At the r2SCAN+D3(BJ) level, Ti2TaS5Se [P3m1] (remark: without LO-TO splitting) shows a highest Γ-point phonon frequency of 405 cm-1. According to M06-SX, GaAl2N3 [P63mc] (at 16 GPa) has a computed band gap of 5.60 eV. When GaAl2N3 (alloy, P63mc) is measured, the band gap is 4.87 eV (film, optical transmittance and reflectance). According to DSH, CsZnTlF4 [I4mm] has a computed band gap of 7.36 eV. According to r²SCAN, scandium niobate (ScNbO4) [C2/m] (ε_biax = +1.6% in the (001) plane) (remark: without LO-TO splitting) has a highest Γ-point phonon frequency of 859 cm-1. At the HSE06 level, BaAsO3 [Fm-3m] shows a computed band gap of 1.40 eV. According to GGA-PBEsol, Ti4ZrCu [P4/mmm] has a ρ0λ within the basal plane of 11.68 10⁻¹⁶ Ω m², a c-axis resistivity–mean free path product of 17.22 10⁻¹⁶ Ω m², a Hill-averaged Poisson ratio of 0.331, an isotropic aggregate VP of 5.571 km/s, a polycrystalline shear wave velocity of 2.798 km/s and a θD from the mean sound velocity of 365.7 K. At the GGA-PBEsol level, LaIrCu [Imma] shows a frequency of the lowest Γ-point optical mode (negative values denote imaginary frequencies) of 80.75 cm-1, a dimensionless electron–phonon coupling λel-ph of 0.370 and a mean free path le of conduction electrons at 300 K of 5.221 nm. According to HISS, Ca2ZnO2ClBr [I4mm] (at the lattice parameters of Sr2ZnO2ClBr) has a computed band gap of 4.08 eV. According to rev-vdW-DF2, ScAgF4 [P4/mmm] has an enthalpy of formation of -2.96 eV atom⁻¹. At the HISS+SOC level, In6AlAs6Sb [R3m] (at 1 GPa) (remark: doubtful: the gap is so narrow that the bands may be crossed or inverted) shows a computed Eg (direct) of 0.122 eV. At the r2SCAN-L level, rock-salt tantalum carbide (shear strain of +0.75% between the [001] and [110] directions) shows a DOS near EF (about ±0.2 eV) of 0.319 states/eV per atom, an average Fermi velocity of 9.359 10⁵ m/s, a strain energy Es of 0.352 meV per atom and a shear stress of 1.410 GPa. At the GGA-PBEsol level, PbB2ZrS3O3 [P1] shows a bulk elastic modulus of 41 GPa.